Calculations on MgZnSe2 [Pmc21] with PET-OMAD-S (machine-learned potential) yield an incompressibility of 53 GPa.
With PET-OMat-S (machine-learned potential), we obtain for Ti2Mn2Ir2AlGe [P-4m2] an incompressibility of 211 GPa.
Calculations on Pd2AuCuSn4 [P-3m1] (at the lattice parameters of Co2AuCuSn4) with PBEsol yield an incompressibility of 176 GPa.
Calculations on TaCo4 [I4/m] with MACE-MPA-0 (machine-learned potential) (remark: doubtful: it relaxed to a cell whose proportions differ from the given one's by over 8%) yield an incompressibility of 212 GPa.
With PET-OMat-S (machine-learned potential), we obtain for Ti2VAu [Ama2] an incompressibility of 142 GPa.
Calculations on SrCa2YTe4 [P2/m] with HSE06 yield an incompressibility of 44 GPa.
Calculations on InGa3P3Sb [P3m1] with PET-OMAD-S (machine-learned potential) yield an incompressibility of 65 GPa.
With PBEsol, we obtain for Sr2ZrPbO6 [C2/m] an incompressibility of 141 GPa.
With r²SCAN, we obtain for La2Pd4Ga3Si [P-4m2] an incompressibility of 112 GPa.
Calculations on FeCoIn [I4mm] with PBEsol yield an incompressibility of 144 GPa.
Calculations on InScCl6 [C2] with PET-OMat-S+D3(BJ) (machine-learned potential) yield an incompressibility of 15 GPa.
With SevenNet-0 (machine-learned potential), we obtain for Sc2InSbO6 [R3] (at the lattice parameters of Sc2BiSbO6) an incompressibility of 42 GPa.
Calculations on Fe2Rh5Ni [I4/mmm] with MACE-MPA-0 (machine-learned potential) yield an incompressibility of 221 GPa.
With r²SCAN, we obtain for Heusler ZrCo2Al an incompressibility of 169 GPa.
Calculations on HfRuIn5 [P4/mmm] with PBEsol yield an incompressibility of 98 GPa.
With MACE-MPA-0 (machine-learned potential), we obtain for Fe4Ni3Pt2 [Imm2] an incompressibility of 188 GPa.
Calculations on Ti4Ag3AuCd8 [I4/mmm] with MACE-MPA-0 (machine-learned potential) yield an incompressibility of 73 GPa.
Calculations on FeNi9Pd2 [P4/mmm] with EAM (force field) yield an incompressibility of 158 GPa.
Calculations on CsGeSb [P63mc] (at the lattice parameters of CsSnSb) with PBEsol yield an incompressibility of 14 GPa.
With HSE06, we obtain for V4AuAlC2 [P-6m2] an incompressibility of 204 GPa.
With PBEsol, we obtain for MgCd2Sn2S5 [R-3m] an incompressibility of 73 GPa.
With MACE-MPA-0 (machine-learned potential), we obtain for Ba2NiAg3Si2 [P3m1] (at the lattice parameters of Ba2NiCu3Si2) an incompressibility of 85 GPa.
With HSE06, we obtain for HfTiAl [P63/mmc] an incompressibility of 120 GPa.
With PET-OMat-S (machine-learned potential), we obtain for Fe4IrCoSi2 [P-4m2] an incompressibility of 222 GPa.
With PBEsol, we obtain for Cd2ZnS3 [Cc] an incompressibility of 67 GPa.
Calculations on CaNiF6 [R-3] with r²SCAN yield an incompressibility of 32 GPa.
With r²SCAN, we obtain for Hf4GaGeB2 [P-6m2] an incompressibility of 124 GPa.
Calculations on Ti4NbMoNi2 [P4/mmm] with PBEsol yield an incompressibility of 165 GPa.
Calculations on TaZn2 [Fd-3m] with SevenNet-l3i5 (machine-learned potential) yield an incompressibility of 144 GPa.
With r²SCAN, we obtain for Sc3FeIn [Pm-3m] an incompressibility of 70 GPa.
Calculations on rock-salt InSb [Fm-3m] (at 1 GPa) with LDA yield an incompressibility of 67 GPa. When InSb (F-43m) at ambient pressure is measured, the bulk modulus is 47.3 GPa.
Calculations on In2BiSb [P-4m2] with PBEsol yield an incompressibility of 39 GPa.